Computed values

[DD-RSH-CAM] ε-InSe (P6̄m2): calculated largest gap near EF = 1.427 eV, calculated highest occupied to lowest unoccupied eigenvalue gap = 1.427 eV [observed: band gap 1.31 eV (4 K, near-band-edge photoluminescence peak)]
[r²SCAN] BaCl₂O₈ (Fddd), nitrogen substitutional on oxygen (N_O) (2-fold site), 1 in 32: calculated largest gap near EF = 4.391 eV, calculated highest occupied to lowest unoccupied eigenvalue gap = 1.406 eV
[HSE06] stannite-type Cu₂S₄SnZn, zirconium substitutional on copper (Zr_Cu), 1 in 10: calculated largest gap near EF = 0.714 eV, calculated highest occupied to lowest unoccupied eigenvalue gap = 0.000 eV
[r2SCAN0] GdAlO3 perovskite (Pnma): calculated largest gap near EF = 7.628 eV, calculated highest occupied to lowest unoccupied eigenvalue gap = 7.628 eV, maximum spin magnetic moment on a single atom = 6.960 μB [observed: optical gap 7.08 eV (host exciton energy), ordered moment 6.1 μB (for Gd, below 0.83 of the Néel temperature, neutron diffraction)]
[B1WC] Cd9Se3Te5S (P31m), middle pair: calculated largest gap near EF = 1.164 eV, calculated highest occupied to lowest unoccupied eigenvalue gap = 1.164 eV
[HSE06] La₂TaNbO₈ (lanthanum tantalum niobium oxide) (C2): calculated largest gap near EF = 5.256 eV, calculated highest occupied to lowest unoccupied eigenvalue gap = 5.256 eV
[r²SCAN] O₆SrTeZr (P312), neutral native zirconium interstitial (Zrᵢ), 27-atom cell: calculated largest gap near EF = 2.552 eV, calculated highest occupied to lowest unoccupied eigenvalue gap = 2.552 eV
[RS-DDH] AlBBaF₂O₃ (P6̄2c): calculated largest gap near EF = 10.10 eV, calculated highest occupied to lowest unoccupied eigenvalue gap = 10.10 eV [observed: optical gap 7.52 eV (UV absorption edge)]
[HSE06] wurtzite SZn (P6₃mc), tungsten substitutional on zinc (W_Zn), 1 in 18: calculated largest gap near EF = 2.322 eV, calculated highest occupied to lowest unoccupied eigenvalue gap = 0.947 eV [observed: undoped SZn (2H, P63mc): band gap 3.91 eV (2 K, gap at Gamma)]
[CAM-B3LYP] Pb₂AlTaO₆ (lead aluminum tantalum oxide) (Fm3̄m), neutral lead vacancy (V_Pb), 30-atom cell (remark: doubtful): calculated largest gap near EF = 4.410 eV
[PBEsol] Cu₃K₂O₁₂Se₄ (P1̄), neutral selenium vacancy (V_Se) (site 1 of 2), 42-atom cell: calculated largest gap near EF = 1.767 eV, calculated highest occupied to lowest unoccupied eigenvalue gap = 0.026 eV
[r2SCAN+D3(BJ)-ATM] HgAl₂S₄ (mercury aluminum sulfide) (I4̄), silicon substitutional on aluminum (Si_Al) (site 1 of 2), 1 in 10: calculated largest gap near EF = 2.186 eV, calculated highest occupied to lowest unoccupied eigenvalue gap = 0.000 eV